Simulation summary

MACE-MPA-0 (machine-learned potential) gives KNbO₆SrZr (P4₂/mmc) a volume of 14.1 Å³ per atom. PBE predicts that CaMgN₄Ta₂ (I4̄m2) ((001) in-plane biaxial strain of -0.75%) has a volume of 11.1 Å³ per atom. PET-OMat-S (machine-learned potential) gives AlInP₂ (R3m) (at 8 gigapascals) a volume of 21.4 Å³ per atom. r2SCAN predicts that Lu3ScS4 (Pm-3m) has a volume of 18.9 Å³ per atom. MACE-MPA-0 (machine-learned potential) gives BaO₆PbZr₂ (Pmm2) (under uniaxial strain of +3% in the [001] direction) a volume of 15.5 Å³ per atom. As measured, Cu (Fm-3m) has a volume of 11.79 Å³/atom (293 K, diffraction). EAM (force field) predicts that Cu (I4/mmm) (remark: doubtful: it relaxed to a cell whose proportions differ from the given one's by over 8%) has a volume of 12.4 Å³ per atom. LDA predicts that AuBiTe₂ (P3m1) has a volume of 34.8 Å³ per atom. SevenNet-l3i5 (machine-learned potential) gives GeSi₃TaTi (C2) a volume of 14.9 Å³ per atom.